Calculated properties

crystal, symmetry, system, functional, remark, result, experiment
CaFeO3, R3, -, r²SCAN, the magnetic order is undecided, magnetic moment 0.00 μB per atom, -
trigonal CsAlAsBr₇, "P3m1, #156", -, r2SCAN+rVV10, -, crystallographic density D_x 3.83 g/cc; decomposition energy (negative if stable) 37 meV per atom; cohesive energy E_c 2.93 eV/atom, -
tetragonal RbCaAs, "P4/nmm, #129", -, HSEsol, -, magnetic moment 0.00 μB per atom, -
Cr3CN2, R-3m, -, PBE, -, calculated band gap 0.00 eV, -
hexagonal RbNaTeO₃, "P6₃, #173", -, PBE, -, calculated minimum vertical gap between the valence and conduction bands 4.07 eV, -
rhombohedral HgIn(CO₃)₂, "R3̄, #148", -, r²SCAN, -, maximum on-site magnetic moment 0.28 Bohr magnetons; saturation magnetization 0.00 T; E(lowest non-FM order) − E(FM) -27 meV per magnetic atom, -
rhombohedral Ti₃NH₄, "R3̄m, #166", -, r²SCAN, -, crystallographic density D_x 4.38 g/cc; decomposition energy (negative if stable) -22 meV per atom; cohesive energy E_c 4.44 eV/atom; electronic density of states at the Fermi level N(E_F) 0.39 per eV per atom, -
monoclinic La₂Cd₇Sn₂Bi₉, "Cm, #8", spin-paired calculation, r²SCAN, -, average volume per atom 34.2 Å³/atom, -
hexagonal SrHgSn, "P6₃mc, #186", -, PBEsol, "metallic, and in good metals electrons carry most of the heat", electronic thermal conductivity from the Wiedemann–Franz law at 300 K 11.00 W/m·K; Debye sound velocity 2.06 km/s; max. P-wave velocity V_P over all directions 3.38 km/s; slowest speed of sound in any crystal direction 1.62 km/s; Z_ac (polycrystalline) 25.7 MRayl; minimum lattice thermal conductivity at 300 K (Cahill model) 0.41 W/m·K, -
orthorhombic AgCrF₄, "Fdd2, #43", -, r2SCAN+U, -, magnetic moment 0.00 μB per atom, -
monoclinic Ca₄Ru₈B₇, "Pm, #6", -, r²SCAN, -, formation energy -0.30 eV/atom, -
tetragonal RhIrIn₂, "P4/mmm, #123", -, PBE, -, average volume per atom 17.1 Å³/atom, -
hexagonal LiCrB₄, "P6/mmm, #191", -, r²SCAN, -, crystallographic density D_x 3.36 g/cc; cohesive energy E_c 5.26 eV/atom; electronic density of states at the Fermi level N(E_F) 0.12 per eV per atom, -
orthorhombic Li₂BaPb, "Pmmn, #59", -, r²SCAN, -, average volume per atom 29.2 Å³/atom, -
Zn2PI, I-42d, -, HSEsol, -, calculated minimum vertical gap between the valence and conduction bands 2.77 eV; calculated energy gap including spin-orbit interaction 2.61 eV; crystallographic density D_x 4.76 g/cc; decomposition energy (negative if stable) -4 meV per atom, -
hexagonal TmCuSi, "P6₃/mmc, #194", -, PBE, -, average volume per atom 18.0 Å³/atom, volume = 17.69 Å³/atom (diffraction)
monoclinic K₃Cu₈S₆, "C2/m, #12", -, r²SCAN, -, calculated band gap 0.00 eV, -
Sc3Ni2CuAl3, P-6, -, r²SCAN, -, crystallographic density D_x 4.58 g/cc; cohesive energy E_c 4.61 eV/atom; electronic density of states at the Fermi level N(E_F) 0.67 per eV per atom, -
tetragonal LiLaCu₂O₄, "P4₂/mmc, #131", -, r²SCAN, -, calculated minimum vertical gap between the valence and conduction bands 0.97 eV, -
orthorhombic GdLuO₃, "Pnma, #62", -, PBE, -, maximum on-site magnetic moment 6.78 Bohr magnetons; saturation magnetization 0.00 T; E(lowest non-FM order) − E(FM) -2 meV per magnetic atom, -
tetragonal Ni₃PdS₄, "P4₂/m, #84", -, PBE, -, average volume per atom 15.4 Å³/atom, -
Mn5P3, Imm2, -, r²SCAN, -, average volume per atom 16.8 Å³/atom, -
trigonal MgCoIO₆, "P312, #149", -, r²SCAN, -, crystallographic density D_x 5.37 g/cc; decomposition energy (negative if stable) -33 meV per atom; cohesive energy E_c 3.99 eV/atom, -
Ti3MoC2Se2, P21/m, -, PBE, -, magnetic moment 0.00 μB per atom, -